HSE06@PBE predicts that InCsCl₄ (P4₂/nmc) (-2.25% biaxial strain parallel to (001)) has a theoretical minimum direct energy gap of 5.161 eV.
revPBE gives Pt₂SSeTe₂ (P3m1) an average DOS within approximately ±0.2 eV of the Fermi level of 0.299 states/eV per atom.
PBEsol predicts that AlGa₃As₃Sb (Cm) (under uniaxial strain of -1.6% in the [001] direction) has an electron effective mass m* of 0.04 m₀.
PBEsol predicts that Mo₂TaN₃ (P6̄m2) has an average volume per atom of 10.1 Å3/atom.
PBE predicts that GaAlN2 (P4/mmm) has a theoretical minimum direct energy gap of 2.074 eV.
SevenNet-l3i5 (machine-learned potential) predicts that Ta₂O₅ (C2/m) (-1.5% biaxial strain parallel to (001)) has an average volume per atom of 13.6 Å3/atom. Measurements on unstrained Ta2O5 (Pmmm) find a volume of 12.73 Å³/atom (diffraction).
SevenNet-0 (machine-learned potential) predicts that Co₃Fe₃S₈ (R3̄m) has an elastic constant C44 of 39.48 GPa.
PBEsol gives Mn3O4 (Fdd2) (-0.8% uniaxial strain along [001]) an electron effective mass m* of 1.47 m₀.
AM05 gives TaNbP4 (Cm) (+1.2% uniaxial strain along [100]) an average volume per atom of 15.6 Å3/atom.
WC gives Bi₂Pt (P3̄m1) (remark: doubtful: it includes the strain energy of another functional's geometry) an E − E(P31m) of 26.94 meV per atom.
PBE predicts that PbMg₂ (Fm3̄m) (-0.75% biaxial strain parallel to (001)) (remark: without LO-TO splitting) has a maximum zone-center phonon frequency (no LO-TO splitting) of 198 1/cm.
PBE0 gives ZrHfSi₂O₈ (Cmm2) (keeping the HfZrTi₂O₈ lattice) a theoretical minimum direct energy gap of 5.093 eV.